Computed values

Formula; Symmetry; Case; Theory; Remark; Volume [Å³/atom]; measured
Al₂GaN₂As; #156; -; PBEsol; -; 13.9; -
Ba2IrO4; I4/mmm; -0.8% biaxial strain in the (100) plane; r2SCAN; -; 15.2; -
Hg₂BeSe₂Te; #156; -; MACE-MPA-0 (machine-learned potential); -; 27.8; -
C₂₈F₁₄O₆; #14; -; rVV10; -; 11.8; -
SiCoGe; #62; [010] axis strained uniaxially by +1%; PET-OMat-S (machine-learned potential); -; 14.5; -
IrPtAg2Al4; P4mm; +3% uniaxial strain along [100]; r2SCAN+SOC; -; 15.2; -
Mo₄Ti; #12; -; PBEsol; -; 15.3; -
Ba5Mg; P4/mmm; -; HSE06; -; 59.7; -
Sc₂BaTe₄O₁₂; #2; [100] axis strained uniaxially by -3.6%; LAK; -; 17.4; -
UCr2; Fd-3m; -; optPBE-vdW; -; 15.1; -
rock-salt HgO; Fm-3m; at 4 GPa; MS2; -; 14.0; HgO (Imm2) at ambient pressure: volume 16.13 Å³/atom (diffraction)
Hf₂Sr₃S₇; #139; -; r2SCAN; -; 25.1; -
ZrTi2MoZn2; Cmmm; +1.5% uniaxial strain along [001]; r2SCAN+SOC; -; 16.6; -
PtTi₃; #63; -; N12; -; 16.3; PtTi3 (Pm-3n): volume 15.91 Å³/atom (diffraction)
scheelite calcium tungsten oxide; -; -; PBEsol; -; 12.8; volume 13.03 Å³/atom (diffraction)
gallium orthotantalate; #44; -; HSE06; -; 10.9; -
AgAu₂Sb; #123; -; LDA; -; 18.6; -
K₆AsBi; #187; (10-10) in-plane biaxial strain of +0.5%; WC; -; 40.5; -
Mn3Sn2; Pnma; -; PBEsol; -; 15.8; -
TiB₄; #71; -; PET-OMat-S (machine-learned potential); -; 8.6; -
SnGe₁₁; #21; (010) in-plane biaxial strain of -1%; r2SCAN; -; 23.5; -
manganese sulphate; #63; (001) in-plane biaxial strain of -2.4%; PBEsol; -; 11.7; unstrained MnSO4 (Cmcm): volume 12.09 Å³/atom (diffraction)
Zn₂CdMgO₄; #156; -; LDA; -; 12.6; -
C₂₉H₂₃OP; #9; 1 GPa; r2SCAN+D3(BJ); -; 9.3; C29H23OP (Cc) at ambient pressure: volume 10.57 Å³/atom (273 K, diffraction)
Ni₂PdHfSi₄; #6; [001] axis strained uniaxially by -1.2%; r2SCAN; doubtful: it relaxed to a cell whose proportions differ from the given one's by over 8%; 13.7; -
C10H12O8; P-1; at 1 GPa; rVV10; -; 8.9; C10H12O8 (P-1) at ambient pressure: volume 9.75 Å³/atom (110 K, diffraction)
Ga2AlAs3; I-4m2; -1.2% biaxial strain in the (001) plane; MS2; -; 22.4; -
CaI2; Pnma; -; r2SCAN; -; 42.4; -
In9GaPb2; P4/mmm; +0.5% biaxial strain in the (010) plane; r2SCAN; -; 27.0; -
Ga₃NbSc₄; #139; -; SG4; -; 18.6; -
IrLa₆O₁₂; #148; -; SevenNet-l3i5 (machine-learned potential); -; 16.2; -
C₄H₈I₄Sn; #114; (110) in-plane biaxial strain of +0.5%; rVV10; -; 18.5; unstrained C4H8I4Sn (P-421c): volume 19.25 Å³/atom (298 K, diffraction)